First-principles data

wurtzite aluminum nitride
functional: DFT (PBEsol)
lattice parameter a: 3.115 Å
lattice constant c: 4.989 Å
crystal density: 3.248 g/cc
average nearest-neighbor distance ⟨dNN⟩: 1.893 Å
minimum distance from N to its nearest neighbors: 1.893 Å
maximum distance from N to its first-shell neighbors: 1.905 Å
measured: a = 3.112, c = 4.982 Å (wurtzite), density = 3.3 g/cm³ (ceramic, AlN > 97%)

Cd2PI (#156)
functional: DFT (PBEsol)
lattice parameter a: 4.349 Å
lattice constant c: 7.562 Å
crystal density: 5.131 g/cc
average nearest-neighbor distance ⟨dNN⟩: 2.593 Å
minimum distance from I to its nearest neighbors: 2.973 Å
maximum distance from I to its first-shell neighbors: 2.973 Å

Mg2CdZnO4 (P4/mmm)
functional: DFT (PBE)
lattice parameter a: 4.455 Å
lattice constant c: 4.455 Å
crystal density: 5.453 g/cc
average nearest-neighbor distance ⟨dNN⟩: 2.228 Å
minimum distance from Zn to its nearest neighbors: 2.228 Å
maximum distance from Zn to its first-shell neighbors: 2.228 Å

Co4B3 (#15)
functional: DFT (PBEsol)
lattice parameter a: 6.241 Å
b: 4.844 Å
lattice constant c: 7.567 Å
crystal density: 7.925 g/cc
average nearest-neighbor distance ⟨dNN⟩: 1.946 Å
lattice parameter β (conventional cell): 100.8 °

ordered Hf0.5Ti0.5N (#187)
functional: DFT (PBEsol)
lattice parameter a: 3.030 Å
lattice constant c: 5.224 Å
crystal density: 10.17 g/cc
average nearest-neighbor distance ⟨dNN⟩: 2.168 Å

GeS (germanium monosulfide), two-dimensional crystal
functional: DFT (PBEsol)
lattice parameter a: 3.736 Å
average nearest-neighbor distance ⟨dNN⟩: 2.375 Å
thickness between the outermost atoms: 2.420 Å

PtNiGe2 (#26)
functional: DFT (PBEsol)
lattice parameter a: 3.561 Å
b: 5.972 Å
lattice constant c: 5.508 Å
crystal density: 11.31 g/cc
average nearest-neighbor distance ⟨dNN⟩: 2.395 Å
minimum distance from Ge to its nearest neighbors: 2.377 Å

C36 NbCo2 (P63/mmc), at 5 GPa
functional: r2SCAN meta-GGA
lattice parameter a: 4.689 Å
lattice constant c: 15.30 Å
crystal density: 9.611 g/cc
average nearest-neighbor distance ⟨dNN⟩: 2.470 Å
minimum distance from Co to its nearest neighbors: 2.324 Å
maximum distance from Co to its first-shell neighbors: 2.365 Å
measured: NbCo2 (C36, P63/mmc) at ambient pressure: a = 4.74, c = 15.46 Å

B2 CoFe (#221)
functional: DFT (PBEsol)
lattice parameter a: 2.799 Å
crystal density: 8.691 g/cc
average nearest-neighbor distance ⟨dNN⟩: 2.424 Å
minimum distance from Fe to its nearest neighbors: 2.424 Å
maximum distance from Fe to its first-shell neighbors: 2.424 Å
measured: a = 2.857 Å (CsCl type), density = 8.2 g/cm³ (wairauite)

MnPS3 (manganese phosphorus trisulfide) (#12), (001) biaxial strain, ε = -1.5%
functional: rev-vdW-DF2
lattice parameter a: 5.904 Å
b: 10.24 Å
lattice constant c: 6.726 Å
crystal density: 3.108 g/cc
average nearest-neighbor distance ⟨dNN⟩: 2.140 Å
minimum distance from S to its nearest neighbors: 2.037 Å
measured: MnPS3 (monoclinic layered, C2/m): a = 6.078, b = 10.533, c = 6.789 Å (single crystal, single-crystal XRD, on the paper's own axes)

Al3As2Sb (#156), under uniaxial strain of -1.5% in the [1-100] direction
functional: DFT (PBEsol)
lattice parameter a: 4.079 Å
lattice constant c: 20.43 Å
crystal density: 3.939 g/cc
average nearest-neighbor distance ⟨dNN⟩: 2.501 Å
minimum distance from As to its nearest neighbors: 2.467 Å
maximum distance from As to its first-shell neighbors: 2.499 Å

Ta4MoN4Cl4 (#156)
functional: rev-vdW-DF2
lattice parameter a: 3.144 Å
lattice constant c: 25.40 Å
crystal density: 7.770 g/cc
average nearest-neighbor distance ⟨dNN⟩: 2.221 Å

PrFe4Ni5Sn2 (#127)
functional: DFT (PBE)
lattice parameter a: 8.385 Å
lattice constant c: 4.892 Å

CoNiSe2 (#164), (0001) biaxial strain, ε = +2%
functional: DFT (PBEsol)
lattice parameter a: 3.685 Å
lattice constant c: 4.995 Å
crystal density: 7.790 g/cc
average nearest-neighbor distance ⟨dNN⟩: 2.451 Å
minimum distance from Co to its nearest neighbors: 2.435 Å
maximum distance from Co to its first-shell neighbors: 2.498 Å

ordered In0.8Ga0.2P0.4As0.6 (#160), (11-20) biaxial strain, ε = -0.5%
functional: DFT (PBEsol)
lattice parameter a: 4.172 Å
lattice constant c: 51.11 Å
crystal density: 5.247 g/cc
average nearest-neighbor distance ⟨dNN⟩: 2.535 Å
minimum distance from P to its nearest neighbors: 2.489 Å
maximum distance from P to its first-shell neighbors: 2.554 Å

ordered Cd0.5Zn0.5WO4 (#3), under 20 GPa pressure
functional: DFT (PBEsol)
lattice parameter a: 4.680 Å
b: 5.569 Å
lattice constant c: 4.869 Å
crystal density: 8.813 g/cc
average nearest-neighbor distance ⟨dNN⟩: 1.862 Å
minimum distance from Zn to its nearest neighbors: 1.975 Å